1. NaGeP (P6$_{3}$mc, hexagonal): r²SCAN+rVV10 total (electronic + ionic) dielectric constant 12.7
2. BaO$_{4}$H$_{2}$ (Pccn, orthorhombic): r2SCAN total (electronic + ionic) dielectric constant 9.2
3. SbBO$_{3}$ (Pc, monoclinic): r²SCAN+rVV10 total (electronic + ionic) dielectric constant 6.1
4. K$_{2}$(ClF$_{4}$)(HF$_{2}$) (C2/m, monoclinic): HSE06 total (electronic + ionic) dielectric constant 8.2
5. Cs2ZrSeCl4 (Cmcm): r2SCAN total (electronic + ionic) dielectric constant 11.0
6. TlCa$_{2}$SbTe$_{4}$ (Cmmm, orthorhombic): r²SCAN+rVV10 total (electronic + ionic) dielectric constant 89.6
7. CsNaHfF$_{6}$ (F$\bar{4}$3m, cubic): r2SCAN total (electronic + ionic) dielectric constant 5.2
8. K2NiF4-type dipotassium tetrafluorozincate: r2SCAN total (electronic + ionic) dielectric constant 7.3
9. HfTi$_{2}$S$_{6}$ (C2/m, monoclinic): r2SCAN total (electronic + ionic) dielectric constant 83.6
10. Cs3LaI4Br2 (P-4): r²SCAN+rVV10 total (electronic + ionic) dielectric constant 7.1
11. Be$_{7}$SiN$_{6}$ (Pmn2$_{1}$, orthorhombic): PBEsol total (electronic + ionic) dielectric constant 13.1
12. orthorhombic CaZrO3 (Pnma): r2SCAN total (electronic + ionic) dielectric constant 37.5 [observed: static permittivity = 30 (orthorhombic perovskite)]